First-principles data

Experiment gives CaAlSiN3 (orthorhombic, Cmc21) a band gap of 4.91 eV. When CASN [Cc, no. 9] (geometry: r2SCAN) is calculated with QSGW with the vertex, the calculated electronic band gap is 6.19 eV.
Experimentally, Zn3As2 (tetragonal) has a band gap of 0.93 eV (300 K). When Zn3As2 [P42/nmc] (on the r2SCAN structure) is calculated with r2SCAN0, the calculated electronic band gap is 1.48 eV.
In experiments on Ba3Zr2S7 (P42/mnm), the band gap is 1.28 eV (single crystal, 295 K, photoluminescence peak). When Ba3Zr2S7 [P42/mnm] (on the r2SCAN+rVV10 structure) is calculated with LC-ωPBE, the calculated electronic band gap is 6.22 eV.
As measured, Ba2YGaTe5 (Cmc21) has a band gap of 1.08 eV (powder, diffuse reflectance). We ran G0W0 from HSE06 on Ba₂YGaTe₅ [Cmc2₁, no. 36] (structure relaxed with r2SCAN+rVV10) and found that its calculated electronic band gap is 1.63 eV.
Measurements on CdSiAs2 (I-42d) find a band gap of 1.6 eV (chalcopyrite, 298 K). We ran RPBE on chalcopyrite cadmium silicon arsenide and found that its calculated electronic band gap is 0.32 eV.
When neodymium aluminate perovskite [R3̄c, no. 167] is calculated with r2SCAN+rVV10 (remark: 4f levels left out), the calculated electronic band gap is 4.72 eV.
When La10OSe14 [I41/acd] is calculated with HSE06, the calculated electronic band gap is 2.30 eV.
When HgIn2Te4 (I-4) is measured, the band gap is 0.86 eV. We ran GLLB-SC on defect chalcopyrite HgIn2Te4 [I-4] (on the r2SCAN+rVV10 structure) and found that its calculated electronic band gap is 1.17 eV.
We ran r2SCANh on CoPS3 [C2/m] and found that its calculated electronic band gap is 2.28 eV.
When Li₂SO₄·H₂O [P2₁, no. 4] (geometry: r2SCAN) is calculated with DD-RSH-CAM, the calculated electronic band gap is 11.17 eV.
As measured, CdSc2S4 (Fd-3m) has a band gap of 2.3 eV (spinel). We ran DD-RSH-CAM with spin-orbit coupling on spinel CdSc₂S₄ (geometry: r2SCAN) and found that its calculated electronic band gap is 2.44 eV.
We ran HSEsol on Pr2Te4O11 [C2/c] (remark: 4f levels left out) and found that its calculated electronic band gap is 4.66 eV.